Calculated properties

Compound  Space group  Theory  Result  experiment
Ru2FeGa  P4/mmm  DFT (r2SCAN)  electrons per atom (filled shells, Ru 4d) 7.4; band centre from the Fermi level (filled shells, Ru 4d) -2.43 eV; electrons per atom (filled shells, Fe 3d) 6.4; band centre from the Fermi level (filled shells, Fe 3d) -3.38 eV; electrons per atom (filled shells, Ga 4s) 1.0; band centre from the Fermi level (filled shells, Ga 4s) -7.51 eV  -
Cs2At2Cl5  C2/m  r²SCAN+rVV10  nearest neighbours (At–Cl) 2.60 Å; nearest neighbours (Cs–Cl) 3.51 Å  -
Y4Te3S  Cmmm  r²SCAN+rVV10  volume 27.0 Å³ per atom  -
NaGeCl₃  P2₁/c  r²SCAN+rVV10  energy of formation -1.41 eV per atom  -
intermetallic NdMg₂Cu₉  P6₃/mmc  DFT (r2SCAN)  permittivity at 633 nm (ε1) -14; permittivity at 633 nm (ε2) 9.1  -
lithium chromium tin chloride (LiCrSnCl₆)  P3̄1c  hybrid DFT (HSE06)  calculated band gap 2.35 eV  -
RhIrPt6  P4/mmm  DFT (r2SCAN)  states at Fermi level with spin-orbit coupling 1.52 per eV per atom; cohesive energy with spin-orbit coupling 5.28 eV/atom  -
Eu₂NH  R3̄m  DFT (r2SCAN)  unscreened plasma energy of free electrons 1.29 eV; least unscreened plasma energy over polarisations 0.89 eV; lowest plasmon 11.95 eV; sunlight absorbed by an opaque piece 73 %; daylight through a 10 nm film 81 %; width of hyperbolic range 0.00 eV  -
NH₄Be₂(BO₃)F₂  R3  r²SCAN+rVV10  bulk over shear modulus 1.43; longitudinal sound speed 7.42 km/s; transverse sound speed 4.46 km/s; mean sound speed 4.93 km/s; Debye temperature 727 K; minimum lattice thermal conductivity 2.2 W/(m K)  -
intermetallic Y₃CoAl₃Sn₂  P6̄2m  DFT (r2SCAN)  net moment 0.00 μB per atom  -
La2Ni3ZnGe4  P-4m2  DFT (r2SCAN)  electrons per atom (filled shells, Zn 3d) 9.9; band centre from the Fermi level (filled shells, Zn 3d) -7.61 eV; electrons per atom (filled shells, Ge 4s) 1.4; band centre from the Fermi level (filled shells, Ge 4s) -8.82 eV; electrons per atom (filled shells, Ge 4p) 3.1; band centre from the Fermi level (filled shells, Ge 4p) -3.12 eV  -
copper indium fluoride (Cu₂InF₈)  C2/m  DFT (r2SCAN)  volume 12.1 Å³ per atom  -
C₁₂H₁₂CoO₆  P2₁/c  r²SCAN+rVV10  hole mass (along b) 7.8 m_e; hole mass (at 4° from c) 8.5 m_e  -
intermetallic SrAgIn₂  Cmcm  DFT (r2SCAN)  wavelength (dip in reflectance) 490 nm; reflectance (dip in reflectance) 58 %  -
calcium manganese rhodium arsenide (Ca₂MnRh₃As₄)  P4̄m2  DFT (r2SCAN)  states at the Fermi level per eV per atom of its element (Ca 3d) 0.30; states at the Fermi level per eV per atom of its element (Mn 3d) 0.51; states at the Fermi level per eV per atom of its element (Rh 4d) 0.81; states at the Fermi level per eV per atom of its element (As 4s) 0.076; states at the Fermi level per eV per atom of its element (As 4p) 0.44  -
indium aluminum arsenide (In₃AlAs₄)  P4̄3m  r²SCAN+rVV10  bulk over shear modulus 2.03; longitudinal sound speed 4.51 km/s; transverse sound speed 2.46 km/s; mean sound speed 2.75 km/s; Debye temperature 274 K; minimum lattice thermal conductivity 0.59 W/(m K)  -
sodium lanthanum chromium oxide (NaLaCr₂O₈)  I4̄m2  DFT (r2SCAN)  hole mass (in the ab plane) 4.3 m_e; hole mass (along c) 9.9 m_e  -
K2PuCl5  Pnma  hybrid DFT (HSE06)  calculated least direct gap 3.43 eV  -
lanthanum bismuth oxide (La₂Bi₄O₉)  C2  hybrid DFT (HSE06)  calculated band gap 2.56 eV  -
cubic perovskite SrRuO₃  -  DFT (r2SCAN)  hydrostatic bulk modulus 175 GPa  SrRuO3 (orthorhombic perovskite, Pnma): bulk modulus 192 GPa (powder, 300 K, high-pressure XRD equation of state)
CaFe₄(PO₄)₄  P1  r²SCAN+U shifted to the HSE06 gap  refractive index at long wavelengths 1.64; electronic permittivity 2.71; refractive index at 589 nm 1.67; birefringence at long wavelengths 0.023; birefringence at 589 nm 0.042; onset of direct absorption at 1 per μm 2.06 eV  -
CaAlTaO5  C2/c  DFT (r2SCAN)  bulk modulus 121 GPa  -
lanthanum aluminum carbide (La₃AlC)  Pm3̄m  DFT (r2SCAN)  elastic constant (C11) 108 GPa; elastic constant (C12) 33.0 GPa; elastic constant (C44) 36.9 GPa  -
intermetallic In₂GaBi  P4/mmm  r²SCAN+rVV10  field gradient Vzz (In) 3.60 ×10²¹ V/m²; field gradient's asymmetry (In) 0.25; quadrupole coupling size (In) 67.2 MHz; highest NQR line (In) 11.1 MHz; field gradient Vzz (Ga) 2.96 ×10²¹ V/m²; field gradient's asymmetry (Ga) 0.00  -